Simulation summary

Q: What does PET-OMat-S (machine-learned potential) give for monoclinic Ag2 In1 Sb1 Te4 (space group C2)?
A: The volume is 36.7 Å³ per atom.

Task: estimate the DFT (r2SCAN) result for tetragonal ordered Ta0.125Nb0.875 (space group I4/mmm).
Answer: volume 18.0 Å³ per atom

Q: What does DFT (LDA) give for tetragonal Ba1 Rh1 Ru1 Sn2 (space group P4/nmm)?
A: The volume is 22.4 Å³ per atom.

Q: What does GFN1-xTB (tight binding) give for orthorhombic ordered Zr0.75Ti0.25Se2 (space group Cmmm) (uniaxially strained by +1.5% along [010])?
A: The volume is 24.6 Å³ per atom.

Task: estimate the rev-vdW-DF2 result for tetragonal F5 Pb2 Tl1 (space group I4/mmm).
Answer: volume 18.6 Å³ per atom

Q: What does PET-OMat-S (machine-learned potential) give for orthorhombic Au5 Mo1 (space group Cmmm) (remark: not the ground state)?
A: The volume is 17.7 Å³ per atom.

Q: What does DFT (r2SCAN) give for orthorhombic ordered Sn0.25Ge0.75S (space group Pmmm)?
A: The volume is 20.8 Å³ per atom.

Q: What does r2SCAN+rVV10 give for tetragonal Cs1 H4 Pt1 Rb1 (space group I-4m2) (uniaxially strained by +2% along [100])?
A: The volume is 22.1 Å³ per atom.

Task: estimate the SCAN+rVV10 result for hexagonal ordered Ga0.5Al0.5Se (space group P-6m2).
Answer: volume 24.9 Å³ per atom

Q: What does MACE-MPA-0+D3(BJ) (machine-learned potential) give for trigonal Se (uniaxially strained by +3% along [11-20])?
A: The volume is 29.0 Å³ per atom.
Measurements on unstrained Se (P3121) find a volume of 27.26 Å³/atom (diffraction).

Task: estimate the DFT (r2SCAN) result for TiPt2Al5 (space group I4/mmm) (+1.2% uniaxial strain along [100]).
Answer: volume 15.2 Å³ per atom

Q: What does DFT (LDA) give for tetragonal Ag5 Hf1 (space group P4/mmm)?
A: The volume is 16.7 Å³ per atom.

Task: estimate the DFT (PBEsol) result for BaSrCu2O8 (space group P1).
Answer: volume 13.6 Å³ per atom

Task: estimate the DFT (r2SCAN) result for tetragonal Nb4 Sn3 (space group I4/mmm).
Answer: volume 19.6 Å³ per atom

Q: What does r2SCAN+SOC give for Nb2GaC MAX phase (space group P6_3/mmc) (uniaxially strained by -1% along [0001])?
A: The volume is 14.4 Å³ per atom.

Task: estimate the GFN1-xTB (tight binding) result for trigonal Nb1 S5 Te1 W2 (space group P3m1).
Answer: volume 16.9 Å³ per atom

Task: estimate the DFT (PBEsol) result for 87R-SiC (under biaxial strain of -2.4% in the (11-20) plane).
Answer: volume 9.9 Å³ per atom
Experiment gives unstrained SiC (R3m) a volume of 10.36 Å³/atom (diffraction).

Task: estimate the DFT (PBEsol) result for epsilon-Ag3Sn (space group Pmmn).
Answer: volume 18.2 Å³ per atom
Experimentally, Ag3Sn (Pmmn) has a volume of 18.49 Å³/atom (diffraction).

Q: What does rev-vdW-DF2 give for trigonal As4 Ge1 S1 Te6 (space group P-3m1)?
A: The volume is 26.7 Å³ per atom.

Q: What does DFT (PBEsol) give for orthorhombic Ge2 Ta3 Zr1 (space group Fmm2)?
A: The volume is 17.2 Å³ per atom.

Q: What does rVV10 give for trigonal Nb1 Se7 Te1 W3 (space group P3m1) (uniaxially strained by +3% along [1-100])?
A: The volume is 22.7 Å³ per atom.

Q: What does r2SCAN+rVV10 give for monoclinic Co1 Ni1 Si4 Ta2 (space group Pm)?
A: The volume is 12.9 Å³ per atom.

Task: estimate the hybrid DFT (HSE06) result for cubic ordered W0.0625Mo0.9375 (space group Pm-3m).
Answer: volume 15.4 Å³ per atom

Task: estimate the MACE-MPA-0 (machine-learned potential) result for AlB2-type HfB2 (space group P6/mmm) (uniaxially strained by +1% along [1-100]).
Answer: volume 10.0 Å³ per atom
Experimentally, unstrained HfB2 (P6/mmm) has a volume of 9.90 Å³/atom (diffraction).